PET-OMat-S (machine-learned potential) run on Cr4AgCdSe8 (F-43m, cubic) finished: heat of formation = -0.51 eV/atom
PBEsol run on Zr4TiC4 (I4/m) finished: cell volume per atom = 13.6 Å³ per atom
optB88-vdW run on Zr2Co3Ni (R-3m, rhombohedral), +0.75% biaxial strain parallel to (10-10) finished: N(E) within ~0.2 eV of EF = 1.258 states/eV per atom
rVV10 run on C31H19N3 (Cc, monoclinic) finished: harmonic mean of the directional hole effective masses = 3.828 m_0
r2SCAN run on LaRuSi2 (Cmcm) finished: N(E) within ~0.2 eV of EF = 0.679 states/eV per atom
r2SCAN run on SrAu2O2 (I41/amd, tetragonal) finished: heat of formation = -1.26 eV/atom
HSE06+D3 run on HgGaCl4 (P-1, triclinic), -2.4% uniaxial strain parallel to [100] finished: maximum first-shell bond length around mercury = 2.574 Å, mean ε_trans = 0.436 %
PET-OMAD-S (machine-learned potential) run on WO3 (P-421m, tetragonal) finished: cell volume per atom = 13.9 Å³ per atom; vs observed: WO3 (P21/c): volume = 13.24 Å³/atom (diffraction)
r2SCAN run on CsNa2SbSe4 (I-42m, tetragonal), -0.8% uniaxial strain parallel to [100] finished: cell volume per atom = 33.8 Å³ per atom
MS1 run on W2Co3Ag3 (Amm2, orthorhombic) finished: N(E) within ~0.2 eV of EF = 0.962 states/eV per atom
MACE-MPA-0 (machine-learned potential) run on Cs2MgGe (Cmcm, orthorhombic) finished: heat of formation = -0.04 eV/atom
PBEsol run on MgZn3S4 (R3m) finished: conduction-band effective mass = 0.18 m_0
HSE06@PBE run on PtS (P42/mmc), +0.75% biaxial strain in the (001) plane finished: calculated lowest direct bandgap = 1.589 eV; vs observed: PtS (tetragonal, B17, P42/mmc): band gap = 0.64 eV (polycrystal, thermal gap, p-type)
r2SCAN run on Ti2W5 (C2/m, monoclinic), +1.6% uniaxial strain parallel to [010] finished: N(E) within ~0.2 eV of EF = 0.777 states/eV per atom, strain energy = 3.657 meV per atom, uniaxial stress σ (positive in tension) = 4.808 GPa
HSE06 run on Sn2Pb2SSe3 (P3m1), at 1.5 GPa finished: calculated bandgap energy = 1.13 eV
HSE06 run on Na2TaVS4 (P-6) finished: calculated bandgap energy = 0.72 eV
r2SCAN run on PbMgSn2S4 (Cmmm, orthorhombic), lattice fixed to that of PbMgSn2Se4 finished: VRH shear modulus G = 24.28 GPa, Hill-averaged Young's modulus = 59.95 GPa, Poisson's ratio (Voigt–Reuss–Hill average) = 0.235, longitudinal wave speed cL in a polycrystal = 3.842 km s⁻¹, S-wave velocity of the polycrystalline material = 2.262 km s⁻¹, θD^el = 251.5 K
Stillinger-Weber (force field) run on ZnCdHg3S2Te3 (Pm, monoclinic), -1% biaxial strain parallel to (001) finished: strain energy = 1.400 meV per atom, average in-plane normal stress (+ tensile, − compressive) = -0.775 GPa
PBEsol run on LaAu3Al2 (P6/mmm, hexagonal) (remark: without LO-TO splitting) finished: highest-frequency Γ mode without LO–TO splitting = 313 cm-1
MN12-SX run on Ge2S3H2 (R-3, rhombohedral), +1.5% biaxial strain in (0001), no Poisson relaxation finished: calculated bandgap energy = 3.25 eV
LDA run on hexagonal ZnSe, -3% uniaxial strain parallel to [11-20] finished: conduction-band effective mass = 0.09 m_0; vs observed: unstrained ZnSe (cubic, F-43m): electron mass = 0.17 m_e
HSE06 run on Heusler Cu2MnSn, all spins aligned parallel finished: magnetic moment = 1.08 Bohr magnetons per atom; vs observed: Cu2MnSn (Fm-3m): saturation moment per atom = 1.028 μB (saturation magnetisation)
PBEsol run on YTlSeTe (P-6m2) finished: elastic stiffness constant C13 = 27.72 GPa, elastic stiffness constant C33 = 72.25 GPa, elastic stiffness constant C44 = 25.43 GPa, Poisson's ratio (Voigt–Reuss–Hill average) = 0.266, longitudinal wave speed cL in a polycrystal = 3.187 km s⁻¹, S-wave velocity of the polycrystalline material = 1.798 km s⁻¹
HSE06+BSE run on BaCa5O6 (C2/m), on the lattice of BaSr5O6 finished: refractive index at 589 nm including excitonic effects = 2.036